First-principles data

crystal & space group & system & measured & functional & remark & result \\
\hline
orthorhombic Cu$_2$GeS$_3$ & Imm2, #44 & at 5 GPa & Cu2GeS3 (β, cubic, F-43m) at ambient pressure: density = 4.45 g/cm³ (experimental) & DFT-r2SCAN & - & lattice parameter a 3.672 Å; cell parameter along the b axis 10.92 Å; cell length c 5.189 Å; density 4.725 g/cm^3; ⟨d$_{NN}$⟩ 2.210 Å; shortest S–neighbor distance in the first coordination shell 2.183 Å \\
Cu4ZnCdO8 & F-43m & - & - & DFT-r2SCAN & - & lattice parameter a 8.447 Å; density 6.170 g/cm^3; ⟨d$_{NN}$⟩ 1.988 Å \\
Ge2SnSe2Te2 & C2/m & - & - & rev-vdW-DF2 & - & lattice parameter a 12.24 Å; cell parameter along the b axis 3.917 Å; cell length c 8.821 Å; density 5.885 g/cm^3; ⟨d$_{NN}$⟩ 2.666 Å; conventional unit-cell parameter β 115.4 deg \\
Ti2Cr & I4/mmm & - & - & DFT-r2SCAN & - & lattice parameter a 3.072 Å; cell length c 9.598 Å; density 5.417 g/cm^3; ⟨d$_{NN}$⟩ 2.586 Å; shortest Cr–neighbor distance in the first coordination shell 2.586 Å; distance from chromium to the furthest atom in its first coordination sphere 2.586 Å \\
orthorhombic Ba$_2$AgAuIn & Imm2, #44 & +2.4% uniaxial strain along [010] & - & DFT-r2SCAN & - & lattice parameter a 4.798 Å; cell parameter along the b axis 10.16 Å; cell length c 6.437 Å; density 7.345 g/cm^3; ⟨d$_{NN}$⟩ 3.154 Å; ⟨ε$_⊥$⟩ -0.744 % \\
triclinic C$_8$H$_{12}$N$_4$ & P$\bar{1}$, #2 & - & a = 5.422, b = 6.157, c = 7.628 Å (183 K, X-ray diffraction, on the paper's own axes) & r2SCAN+D3(BJ) & doubtful & lattice parameter a 5.281 Å; cell parameter along the b axis 6.058 Å; cell length c 7.421 Å \\
monoclinic ordered GeSe$_{0.75}$Te$_{0.25}$ & Pm, #6 & +1.6% uniaxial strain along [010] & - & r2SCAN+rVV10 & - & lattice parameter a 4.510 Å; cell parameter along the b axis 3.951 Å; cell length c 11.16 Å; density 5.469 g/cm^3; ⟨d$_{NN}$⟩ 2.571 Å; shortest Se–neighbor distance in the first coordination shell 2.531 Å \\
trigonal ScTi$_3$Bi$_2$P$_2$ & P$\bar{3}$m1, #164 & P3m1 order with 2% unlike pairs & - & DFT-r2SCAN & doubtful: a label or description may not fit the structure that was computed & lattice parameter a 3.718 Å; cell length c 26.29 Å \\
monoclinic Sc$_5$Pb$_4$ & C2/m, #12 & - & - & DFT-r2SCAN & - & lattice parameter a 11.36 Å; cell parameter along the b axis 4.359 Å; cell length c 9.972 Å; density 7.997 g/cm^3; ⟨d$_{NN}$⟩ 3.004 Å; conventional unit-cell parameter β 117.6 deg \\
trigonal ZrTaSTe$_3$ & P3m1, #156 & +1.5% biaxial strain in the (0001) plane & - & r2SCAN+D3(BJ) & - & lattice parameter a 3.789 Å; cell length c 13.11 Å; density 7.000 g/cm^3; ⟨d$_{NN}$⟩ 2.750 Å; shortest Te–neighbor distance in the first coordination shell 2.832 Å; distance from tellurium to the furthest atom in its first coordination sphere 2.872 Å \\
trigonal ordered In$_{0.5}$Ga$_{0.5}$P$_{0.25}$Sb$_{0.75}$ & P3m1, #156 & - & - & DFT-r2SCAN & - & lattice parameter a 4.361 Å; cell length c 14.46 Å; density 5.334 g/cm^3; ⟨d$_{NN}$⟩ 2.652 Å; shortest P–neighbor distance in the first coordination shell 2.561 Å; distance from phosphorus to the furthest atom in its first coordination sphere 2.596 Å \\
monoclinic Nb$_{10}$Mo & C2/m, #12 & at 2 GPa & - & DFT-r2SCAN & - & lattice parameter a 13.44 Å; cell parameter along the b axis 4.672 Å; cell length c 7.070 Å; density 8.810 g/cm^3; ⟨d$_{NN}$⟩ 2.777 Å; shortest Mo–neighbor distance in the first coordination shell 2.756 Å \\